Computed values

Ga8P7As in R3 was studied in MACE-MPA-0 (machine-learned potential), where its mean atomic volume equals 20 A^3/atom.

hexagonal indium phosphide in P-6m2, no. 187 was studied in PET-OMat-S (machine-learned potential), where its Hill shear modulus equals 18.36 GPa, its Young's modulus (Voigt–Reuss–Hill average) equals 50.15 GPa and its relative energy vs. the wurtzite polymorph equals 387.5 meV atom⁻¹. As measured, InP (F-43m) has a shear modulus of 34 GPa and a Young's modulus of 86 GPa.

Within DFT-LDA, monoclinic Ga2ScPO7 in Cm, no. 8 (-1.5% uniaxial strain parallel to [010]) is found to have a lattice parameter a of 6.477 angstrom, a length of lattice vector b of 7.529 angstrom, a cell length c of 5.386 angstrom, a ρ_calc of 4.366 g/cm3, a mean nearest-neighbour distance of 1.709 angstrom and a shortest center-to-vertex distance in the P coordination polyhedron of 1.522 angstrom.

Within PBE+D3(BJ), monoclinic PtTaTe4 in P2/m, no. 10 is found to have a ρ_calc of 9.500 g/cm3, a mean nearest-neighbour distance of 2.732 angstrom, a lattice parameter a of 5.801 angstrom, a length of lattice vector b of 3.837 angstrom, a cell length c of 6.963 angstrom and a lattice parameter β (conventional cell) of 91.12 °.

Within vdW-DF2, orthorhombic NbHf2TiO8 in Cmm2, no. 35 is found to have a net magnetic moment μ of 0.1 μB/atom.

orthorhombic GaInCu2O4 in Pnnm, no. 58 ((100) in-plane biaxial strain of +2%) was studied in PET-OMat-S+D3(BJ) (machine-learned potential), where its E(ε) − E(0) equals 9.161 meV atom⁻¹ and its mean in-plane stress σ∥ (positive = tensile) equals 5.647 GPa.

Within DFT (PBE), brookite TiO2 in Pbca is found to have a d_max from O to its first coordination shell of 2.095 angstrom.

tetragonal TiZrSr2O6 in P4/mmm, no. 123 was studied in DFT (PBEsol), where its mean atomic volume equals 13 A^3/atom.

hexagonal Mo3WN4 in P63mc, no. 186 ((0001) in-plane biaxial strain of -2%) was studied in WC, where its density of electronic states g(E) within roughly 0.4 eV on either side of the Fermi level equals 0.407 states/eV per atom.

Within DFT (PBE), cubic cadmium telluride (remark: without LO-TO splitting) is found to have a maximum zone-center phonon frequency (no LO-TO splitting) of 131 cm-1. Experiment gives it a highest zone-centre phonon of 141 cm⁻¹ (Raman scattering).

Within DFT-LDA, alpha-germanium nitride ((0001) in-plane biaxial strain of +1%) (remark: without LO-TO splitting) is found to have a maximum zone-center phonon frequency (no LO-TO splitting) of 886 cm-1. In the lab, unstrained Ge3N4 (Fd-3m) shows a highest zone-centre phonon of 854 cm⁻¹ (polycrystal, Raman).

Within HSE06@PBE, triclinic Se5S in P1, no. 1 (+2% [001] uniaxial strain, lateral dimensions fixed) is found to have a calculated lowest direct band-gap energy E_dir of 1.853 eV.

Within DFT (PBEsol), monoclinic hafnium silicate in P2, no. 3 (remark: doubtful) is found to have a mh* (harmonic average over directions) of 2.232 m_0.

orthorhombic Fe2SeTe in Pmmn, no. 59 (-2.4% [001] uniaxial strain, lateral dimensions fixed) was studied in DFT (PBEsol), where its density of electronic states g(E) within roughly 0.2 eV on either side of the Fermi level equals 0.946 states/eV per atom, its spin polarization near EF equals -12.99 %, its maximum atom-resolved spin moment equals 1.444 Bohr magnetons, its E(ε) − E(0) equals 4.593 meV atom⁻¹ and its uniaxial stress (+ tensile, − compressive) equals -3.909 GPa.

Within r2SCAN meta-GGA, trigonal Co5Fe in P-3m1, no. 164 is found to have a density of electronic states g(E) within roughly 0.2 eV on either side of the Fermi level of 0.676 states/eV per atom, a spin polarization near EF of -64.48 % and a maximum atom-resolved spin moment of 2.969 Bohr magnetons.

trigonal HgPbS2 in P3m1, no. 156 was studied in PW91, where its me* equals 0.18 m_0.

Within DFT (PBE), α-silicon nitride in P31c, no. 159 ((0001) in-plane biaxial strain of +1%) is found to have a mean atomic volume of 11 A^3/atom. In the lab, unstrained Si3N4 (P31c) shows a volume of 10.49 Å³/atom (diffraction).

hexagonal MoTiN2 in P63/mmc, no. 194 ((0001) in-plane biaxial strain of -2%) was studied in DFT-LDA, where its strain along the (0001) plane normal equals 0.935 %.

A freestanding sheet of Cd2AsBr was studied in DFT (PBEsol), where its calculated band-gap energy equals 0.0 eV.

Within DFT (PBEsol), NbNF in Cmmm (remark: without LO-TO splitting) is found to have a maximum zone-center phonon frequency (no LO-TO splitting) of 830 cm-1.

Within PET-OMAD-S (machine-learned potential), rhombohedral GeTa3C3Sn in R3m, no. 160 is found to have a Hill shear modulus of 45.38 GPa, a Young's modulus (Voigt–Reuss–Hill average) of 124.5 GPa, a stiffness matrix element C11 of 218.4 GPa, a stiffness matrix element C12 of 105.1 GPa, a stiffness matrix element C13 of 131.8 GPa and a stiffness matrix element C33 of 306.1 GPa.

Within HSE06@PBE, monoclinic Al3Ga4As7 in Cm, no. 8 (Cm-type order, 43% pairs of dissimilar atoms) is found to have a calculated band-gap energy of 1.8 eV.

tetragonal W2TeO9 in P4/mmm, no. 123 was studied in HSE06 hybrid DFT, where its calculated band-gap energy equals 1.5 eV.

Within r2SCAN+rVV10, ThTi2O6 in C2/c (-0.5% uniaxial strain along [010]) is found to have a calculated band-gap energy of 3.7 eV.